DFT (r2SCAN) run on ZrPt8 (I4/mmm) finished: average volume per atom = 15.7 Å3/atom
PET-OMat-S (machine-learned potential) run on La2Pd3Ge (R-3m) finished: average volume per atom = 20.4 Å3/atom
DFT (r2SCAN) run on ZrRhP (F-43m) finished: average volume per atom = 17.6 Å3/atom
DFT (PBEsol) run on Mg2Sr (I41/amd) finished: average volume per atom = 30.5 Å3/atom [lab value: Mg2Sr (P63/mmc): volume = 31.40 Å³/atom (diffraction)]
DFT (PBEsol) run on In2Al2NSb3 (P3m1) finished: average volume per atom = 26.7 Å3/atom
B3PW91 run on YInAl2N4 (I-4), (001) plane strained biaxially by +4.5% finished: average volume per atom = 13.2 Å3/atom
DFT (PBEsol) run on Mg3Zn3S4Se2 (P4mm) finished: average volume per atom = 17.6 Å3/atom
optB88-vdW run on Na2LaBiS4 (P2/m) finished: average volume per atom = 25.1 Å3/atom
DFT (PBEsol) run on As2O3 (P-421c) finished: average volume per atom = 16.1 Å3/atom [lab value: As2O3 (P21/c): volume = 15.74 Å³/atom (diffraction)]
DFT (PBEsol) run on VGaO2 (R-3m) finished: average volume per atom = 10.7 Å3/atom
DFT (r2SCAN) run on CrGe2 (I4/mmm) finished: average volume per atom = 13.6 Å3/atom
PET-OMat-S (machine-learned potential) run on CoCu5 (P4/mmm), uniaxially strained by +0.75% along [001] finished: average volume per atom = 11.7 Å3/atom